Computed values

Fe2LiNi3O8 (No. 160) was studied in PBE+U, where its cell volume per atom equals 10.3 A^3/atom. MgZn3O4 (R3m) (+1% uniaxial strain along [1-100]) was studied in PET-OMat-S (machine-learned potential), where its cell volume per atom equals 12.4 A^3/atom. HfN5Nb2Zr2 (No. 107) was studied in SevenNet-l3i5 (machine-learned potential), where its cell volume per atom equals 11.7 A^3/atom. Within GFN1-xTB (tight binding), Pt2Se6Zr (No. 164) (remark: doubtful: it relaxed to a cell whose proportions differ from the given one's by over 8%) is found to have a cell volume per atom of 20.2 A^3/atom. MoS2Se2W (No. 187) (biaxial ε∥ = -3%, (0001) plane) was studied in rev-vdW-DF2, where its cell volume per atom equals 18.6 A^3/atom. Within SevenNet-0 (machine-learned potential), LiO4Ti3 (No. 65) (at a pressure of 20 GPa) (remark: doubtful: it relaxed to a cell whose proportions differ from the given one's by over 8%) is found to have a cell volume per atom of 8.2 A^3/atom. rock-salt gallium arsenide was studied in PET-OMAD-S (machine-learned potential), where its cell volume per atom equals 18.7 A^3/atom. When GaAs (F-43m) is measured, the volume is 22.59 Å³/atom (diffraction). Ge2Si5Sn5 (No. 156) was studied in PBE, where its cell volume per atom equals 27.6 A^3/atom. NbOCl3 (P42/mnm) was studied in PET-OMAD-S+D3(BJ) (machine-learned potential), where its cell volume per atom equals 21.4 A^3/atom. In the lab, NbOCl3 (P42/mnm) shows a volume of 23.40 Å³/atom (diffraction). Within MACE-MPA-0 (machine-learned potential), orthorhombic tridymite (silica) (No. 20) (+2% strain applied along the [001] axis) is found to have a cell volume per atom of 16.1 A^3/atom. Experimentally, unstrained SiO2 (C2221) has a volume of 15.08 Å³/atom (diffraction). B2 ZnZr was studied in optB88-vdW, where its cell volume per atom equals 18.3 A^3/atom. Measurements on it find a volume of 18.56 Å³/atom (diffraction). Ga4S3Te3 (No. 12) was studied in r2SCAN+rVV10, where its cell volume per atom equals 24.0 A^3/atom.